First-principles data

formula  space group  system  functional  remark  cell volume per atom [A^3/atom]  lab value
Ba2MgInAu4Zn4  C2/m, No. 12  -  GGA-PBEsol  -  22.1  -
ordered Cd0.25Zn0.25Hg0.5S0.25Te0.75  Amm2, No. 38  -0.8% biaxial strain in the (001) plane  GGA-PBEsol  -  30.1  -
Cd3Hg2Se3Te2  Cm  -  GGA-PBEsol  -  30.6  -
Ru2RhAl3  Cmmm, No. 65  -  GGA-PBEsol  -  13.1  -
FeCoPd2P2  P-4m2, No. 115  -  r2SCAN-L  -  12.8  -
BP  R-3m, No. 166  -  WC  -  11.9  BP (F-43m): volume = 11.77 Å³/atom (diffraction)
Sc2InAlN4  C2/m  -2.4% uniaxial strain along [100]  PET-MAD-S 1.6 (machine-learned potential)  -  10.7  -
PtAg  P-6m2  -  EAM (force field)  -  15.5  -
LiScIrSb  F-43m, No. 216  -  MS2  -  16.3  -
AuCu5Al2  I4/mmm  -  GGA-PBEsol  -  12.8  -
CaLaPd  Cmcm, No. 63  -  BEEF-vdW  -  32.3  -
Mg6IrRh2  P-3m1, No. 164  -  r²SCAN  -  16.5  -
wurtz-stannite Cu2ZnSiS4  -  +0.75% uniaxial strain along [001]  r²SCAN  -  18.0  unstrained Cu2ZnSiS4 (Pmn21): volume = 18.26 Å³/atom (296 K, diffraction)
ScCuTe2  P-421m, No. 113  -  GGA-PBEsol  -  23.8  -
Pt3B  P6322  -  SCAN  -  13.3  -
Rb3TlIn4Se4  Cm, No. 8  -  Hartree-Fock  -  36.7  -
VIrCo  P63/mmc, No. 194  +0.75% biaxial strain in the (0001) plane  SG4  -  12.3  -
NaZnAs  P-6m2, No. 187  -  r²SCAN  -  22.6  -
HgMn3Se3Te  P3m1, No. 156  -  PET-OMat-S (machine-learned potential)  not the ground state  28.5  -
Cu2GaBTe4  I-4  +1% uniaxial strain along [100]  GGA-PBEsol  -  23.9  -
Hf4RhZn  P4/mmm, No. 123  -  TPSS  -  18.9  -
Pd2AuZn3  P4/mmm, No. 123  -  OFR2  -  14.3  -
B2NP  R3m, No. 160  +3% biaxial strain in the (10-10) plane  HSE06  -  9.1  -
MgAg2Cu  I4/mmm, No. 139  -  GGA-PBEsol  -  15.6  -
Sr3BiBr3  Pm-3m, No. 221  -  GGA-PBEsol  -  37.5  -
Hf3ZnCd2Ga6  C2/m, No. 12  -  PET-OMat-S (machine-learned potential)  -  17.9  -
Hf3PtSe8  P-3m1, No. 164  +0.8% biaxial strain in the (0001) plane  HSE06+D3(BJ)  -  23.1  -
Co3SiAl2  P4/mmm, No. 123  -  HSE06  -  11.1  -
Pb3Si5Ge8  R3m, No. 160  -  r²SCAN  -  24.9  -
TiRu3C  Pm-3m  -  SOGGA  -  12.5  -
CsBr  P63/mmc, No. 194  started as P63/mmc  r²SCAN  -  48.5  -
Ti3Cu4Ga2  P-62m, No. 189  -  MACE-MPA-0 (machine-learned potential)  -  14.6  -